formula & space group & case & functional & remark & result & measured \\
\hline
ordered In$_{0.2}$Ga$_{0.2}$Al$_{0.6}$As (010) & Cm, #8 & 8.1 Å film & MS1 & - & electron affinity 3.96 eV & - \\
Ca$_{3}$AuIn$_{3}$SiGe & P$\bar{6}$, #174 & - & PET-MAD-S 1.6 (machine-learned potential) & - & formation energy per atom -0.64 eV per atom & - \\
P$_{2}$S$_{7}$ & P$\bar{1}$, #2 & neutral Vac$_\text{P}$ center (site 1 of 2), 36-atom cell, P-rich & DFT (LDA) & doubtful: it includes the strain energy of another functional's geometry & ΔE$_{f}$ 1.79 eV & - \\
Cs2SnBr4I2 & I4/mmm & (100) surface, 11.9 Å film & DFT (LDA) & doubtful: it includes the strain energy of another functional's geometry & γ$_{surf}$ 0.16 J m-2 & - \\
Na$_{3}$TeF & Pm$\bar{3}$m, #221 & - & DFT-PBEsol & - & lattice parameter a 4.674 Å; density 3.507 g/cm³; mean nearest-neighbor separation 2.530 Å; mean bond length at the Na site for 2-fold coordination 2.337 Å & a = 4.703 Å (powder, X-ray diffraction) \\
BaCo2F6 & P-31m & (11-20) surface, 5.3 Å film & DFT-HSE06 & - & calculated VBM–CBM gap 4.82 eV & - \\
Hf6CN2 & P-31m & (11-20) surface, 11.1 Å film & DFT-r2SCAN & - & mean nearest-neighbor separation 2.207 Å; distance between the top and bottom atomic planes of the slab 9.862 Å; shortest nearest-neighbor distance 2.100 Å & - \\
TaMnB$_{4}$ & P6/mmm, #191 & neutral Vac$_\text{B}$ center, 48-atom cell & DFT (LDA) & doubtful & net magnetic moment of the simulation cell (spin only) 0.380 μ_B & - \\